DFT results

PW91 predicts that In2Bi (P63/mmc) has a near-Fermi-level density of states (DOS, window half-width ≈ 0.2 eV) of 0.438 states/eV per atom.
GGA-PBEsol predicts that CaMgO4 (P21/c) has an average volume per atom of 11 Å3/atom.
EAM (force field) gives monoclinic CoPd$_3$Ni$_2$ (C2/m) a K$_0$ of 167 GPa.
MACE-MPA-0 (machine-learned potential) gives the point defect V$_\text{In}^{0}$ (site 2 of 2) in monoclinic In$_2$Ga$_3$AlAs$_6$ (Cm) (36-atom cell, from the pure elements) an energy of formation of 2.0 eV.
HSE gives the (010) surface of MgMnS2 (Cm) (3.6 Å film) (remark: not the ground state) a total magnetic moment per atom of 1.2 μ_B/atom.
GGA-PBEsol gives the point defect Ru$_\text{Co}$ (site 6 of 10) in monoclinic FeCo$_5$ (Cm) (3.33% Ru) a unit-cell edge length a of 12.81 Å, a unit-cell parameter b of 2.466 Å, a c-axis lattice parameter of 9.088 Å and a mean distance between the dopant and its 12 nearest neighbours of 2.477 Å.
r²SCAN gives a neutral Si vacancy in ZrRuNiSi2 (I-4m2) (25-atom cell) a near-Fermi-level density of states (DOS, window half-width ≈ 0.4 eV) of 0.541 states/eV per atom.
GGA-PBEsol predicts that the (010) surface of Ta2O5 (Cmmm) (13.0 Å film) has a surface energy of 0.7 J/m2.
GGA-PBEsol gives a (11-20) slab of rhombohedral GaAl$_4$P$_2$Sb$_3$ (R3m) (8.3 Å film) a surface energy of 0.6 J/m2.
r²SCAN gives the point defect V$_\text{As}^{0}$ (next to 3 La and 3 Sb) in hexagonal LaSb$_2$As$_3$ (P-6m2) (24-atom cell) a near-Fermi-level density of states (DOS, window half-width ≈ 0.4 eV) of 0.419 states/eV per atom.
GGA-PBEsol predicts that Al substituting for Sn in rock-salt SnTe (Fm-3m) (1 in 16) (remark: doubtful) has a ΔE$_{sub}$ of 0.4 eV.
GGA-PBEsol gives the point defect Na$_\text{Cu}^{0}$ in monoclinic Na$_2$Cu$_2$TeO$_6$ (C2/m) (33-atom cell, from the pure elements) an energy of formation of -1.6 eV.
r²SCAN predicts that Zn substituting for B in cristobalite-type BPO4 (I-4) (12.5% Zn) has a total spin moment per cell of 1 Bohr magnetons and a largest atomic spin magnetic moment of 0.140 Bohr magnetons.
HSEsol predicts that a sheet of Sn2Ge2P2IBr (remark: doubtful: it includes the strain energy of another functional's geometry) has a mixing enthalpy ΔH$_{mix}$ with respect to SnGePI and SnGePBr in the same 2D structure of 1.277 meV per atom.
GGA-PBE gives the (11-20) surface of NbMoB4 (P6/mmm) (7.7 Å film) a near-Fermi-level density of states (DOS, window half-width ≈ 0.2 eV) of 0.422 states/eV per atom.
GGA-PBE gives the (111) surface of CeSn3 (Pm-3m) (8.2 Å film) a near-Fermi-level density of states (DOS, window half-width ≈ 0.2 eV) of 1.964 states/eV per atom.
GGA-PBEsol gives Al substituting for Si in ZrSiO4 (F-43m) (1 in 4) a total spin moment per cell of 1 Bohr magnetons and a largest atomic spin magnetic moment of 0.113 Bohr magnetons.
HSE06@PBE predicts that a (100) slab of wurtzite-derived zinc silicon nitride (13.1 Å film) has a computed band gap of 3.5 eV.
Experiment gives BN (hexagonal (layered), P63/mmc) a smallest direct gap of 6.42 eV (film, 300 K, photocurrent excitation spectroscopy). HSE06@PBE predicts that the (110) surface of BN (F-43m) (5.1 Å film) has a computed min. direct gap of 4.936 eV.
LDA gives a (101) slab of tetragonal BaCr$_2$As$_2$ (I4/mmm) (11.5 Å film) (remark: not the ground state) a vacuum work function of 4.1 eV.
Experimentally, BaO (Fm-3m) has an ionisation energy of 5 eV (photoemission threshold). HSE06@PBE gives a (110) slab of rock salt barium oxide (Fm-3m) (9.9 Å film) an E$_{vac}$ − E$_{VBM}$ of 3.8 eV.
GGA-PBEsol predicts that a (110) slab of monoclinic Ni$_2$Al$_5$ (C2/m) (10.6 Å film) has a near-Fermi-level density of states (DOS, window half-width ≈ 0.2 eV) of 0.448 states/eV per atom.
r²SCAN gives a neutral N vacancy in spinel Sn3N4 (Fd-3m) (28-atom cell, Sn-rich) an energy of formation of 1.9 eV.
HSE gives HfTiN2Cl2 (P21/m) a computed band gap of 2.1 eV.
PBE+D3(BJ) gives monoclinic In$_3$Se$_2$S (Cm) an average volume per atom of 28 Å3/atom.
PBE+D3(BJ) gives the point defect P$_\text{Se}$ (site 2 of 4) in 4Hc-tantalum diselenide (P6$_3$mc) (1 in 24) a unit-cell edge length a of 3.426 Å, a c-axis lattice parameter of 24.58 Å, a mean distance between the dopant and its 3 nearest neighbours of 2.462 Å and a volume change per atom of -0.935 %.
r²SCAN+D3(BJ) predicts that a sheet of Sb6SSe4Te4 (Cm) (1 layer) (remark: doubtful) has an E$_{vac}$ − E$_{VBM}$ of 5.4 eV.
r²SCAN predicts that orthorhombic Fe$_2$TaVO$_8$ (Amm2) has a largest atomic spin magnetic moment of 4.139 Bohr magnetons and a mixing energy relative to FeVO$_4$ and FeTaO$_4$ in the Cmcm structure of 7.144 meV per atom.
HSE06@PBE predicts that a sheet of monoclinic BiSb$_3$SeTe$_5$ (Cm) (2 layers) has an E$_{vac}$ − E$_{VBM}$ of 4.8 eV.
CHGNet 0.3.0 (machine-learned potential) gives a (100) slab of D022 VPd$_3$ (3.8 Å film) a surface energy of 1.0 J/m2.
GGA-PBEsol gives the (110) surface of B2 YRh (Pm-3m) (19.1 Å film) a mean distance to the closest neighbouring atom of 2.880 Å, a film thickness (nucleus to nucleus) of 16.90 Å and a shortest interatomic distance d$_{min}$ of 2.754 Å.
GGA-PBEsol predicts that a (010) slab of orthorhombic HfTiN (Cmmm) (3.7 Å film) has a mean distance to the closest neighbouring atom of 2.085 Å, a film thickness (nucleus to nucleus) of 2.849 Å and a shortest interatomic distance d$_{min}$ of 2.056 Å.